DFT results

At the PBE level, a film with its surfaces parallel to the (100) planes of TiMoSi2 (~8 Å thick, indexed on the ordered crystal's axes, outermost Ti replaced by Hf) shows an E_vac − E_F of 3.99 eV. At the rVV10 level, the (110) surface plane of GeAlAsSe (space group #123) (d_slab = 10.9 Å) shows an E_vac − E_F of 4.38 eV. According to PBE, the (10-10) surface plane of ZrTiN2 (space group #166) (d_slab = 5.4 Å) has an E_vac − E_F of 3.80 eV. At the r2SCAN level, the (100) surface plane of HfSiTe (hafnium silicon telluride) (space group #129) (d_slab = 9.1 Å) shows an E_vac − E_F of 4.27 eV. According to LDA, the (110) surface plane of NbTaMo2 (space group #225) (d_slab = 4.5 Å) has an E_vac − E_F of 4.70 eV. At the optB86b-vdW level, a film with its surfaces parallel to the (100) planes of IrSi (iridium monosilicide) (thickness of about 8 Å, with substitution of the outermost Si by Cu) shows an E_vac − E_F of 5.09 eV. At the PBEsol level, the (010) surface plane of Y2AlSnSi2 (space group #12) (d_slab = 8.3 Å) shows an E_vac − E_F of 3.69 eV. At the LDA level, the (110) surface plane of CoCuAl (space group #216) (d_slab = 9.7 Å) (remark: doubtful) shows an E_vac − E_F of 4.84 eV. According to WC, the (11-20) surface plane of YAl2Si2 (space group #164) (d_slab = 10.4 Å) has an E_vac − E_F of 4.02 eV. According to LDA, a (110) film of Cr2Al (about 8 Å thick, with Mg for the outermost Al) has an E_vac − E_F of 4.22 eV. According to HSE06, the point defect Sn_Sb in a sheet of BiSbSeTe2 (substitution level 1/4) (remark: doubtful: a missing or small moment may come from starting with too little spin, or none) has an E_vac − E_F of 4.90 eV. According to PBEsol, the (10-10) surface plane of 211 MAX phase Nb2AlC (d_slab = 13.4 Å) has an E_vac − E_F of 4.05 eV. At the r2SCAN level, the point defect As_S in a sheet of MoS2 (moly disulfide) (substitution level 1/24) shows an E_vac − E_F of 6.05 eV. Experimentally, VTe2 (P-3m1) has a work function of 4.7 eV (film, 1 layer, (001) face, 300 K, synchrotron photoemission). At the LDA level, an atomically thin sheet of 1T-vanadium(IV) telluride (space group #164) (1-layer-thick film) shows an E_vac − E_F of 4.81 eV. At the LDA level, the (111) surface of L12 PdCu3 (space group Pm-3m) (8.6 Å film) shows an E_vac − E_F of 5.13 eV. According to PBEsol, the (100) surface of TiAl2 (space group Cmmm) (7.8 Å film) has an E_vac − E_F of 4.28 eV. According to PBEsol, a film with its surfaces parallel to the (100) planes of HfO2 (hafnium(IV) oxide) (thickness of about 7 Å, with substitution of the outermost O by S) has an E_vac − E_F of 4.21 eV. Measurements on Sb (R-3m) find a work function of 4.55 eV (polycrystal, preferred literature value). At the PBEsol+SOC level, the (0001) surface of rhombohedral Sb (space group R-3m) (7.4 Å film) (remark: doubtful: the k-mesh, or the interpolation on it, may be too coarse) shows an E_vac − E_F of 4.37 eV. According to PBE, the (10-10) surface plane of NbAl5 (space group #182) (d_slab = 13.0 Å) has an E_vac − E_F of 3.95 eV. According to PBEsol, the (110) surface plane of WGe2 (tungsten digermanide) (space group #139) (d_slab = 14.0 Å) has an E_vac − E_F of 4.47 eV. According to PBEsol, the (11-20) surface plane of Ge2SiC (space group #160) (d_slab = 5.3 Å) has an E_vac − E_F of 4.78 eV. At the rev-vdW-DF2 level, a sheet of MnNiTe2 (space group R3m) (4 layers) (remark: doubtful) shows an E_vac − E_F of 4.50 eV. According to PBE+D3(BJ), an atomically thin sheet of MoReS3Se (space group #31) (thickness of 2 layers) (remark: doubtful) has an E_vac − E_F of 4.10 eV. At the PBE level, the (110) surface of WMoN2 (space group I4mm) (4.0 Å film) shows an E_vac − E_F of 3.62 eV. According to PBE, the (10-10) surface of LiC6 (space group P6/mmm) (11.2 Å film) has an E_vac − E_F of 5.54 eV. According to r2SCAN, a film with its surfaces parallel to the (100) planes of HfSi (hafnium monosilicide) (thickness of about 14 Å, with substitution of the outermost Hf by Pd) has an E_vac − E_F of 4.78 eV. According to AM05, the point defect S_I in a sheet of LuTlPI (with 11.1% sulfur) (remark: doubtful) has an E_vac − E_F of 5.13 eV. Experimentally, Cu (Fm-3m) has a work function of 4.7 eV (approximate value, photoelectric). According to r2SCAN, the (0001) surface of hcp Cu (space group P63/mmc) (8.2 Å film) has an E_vac − E_F of 4.83 eV. At the r2SCAN level, the (100) surface plane of Co3Al8 (space group #12) (d_slab = 4.0 Å) shows an E_vac − E_F of 4.32 eV. According to LDA, a sheet of TiVSe2Te2 (space group Pm) (2 layers) (remark: doubtful) has an E_vac − E_F of 4.83 eV. According to LDA, the (010) surface plane of PdNi3GeSi (space group #11) (d_slab = 3.8 Å) has an E_vac − E_F of 4.89 eV. According to PBE+D3, the (100) surface of Sr2Bi (space group I4/mmm) (10.1 Å film) has an E_vac − E_F of 2.31 eV.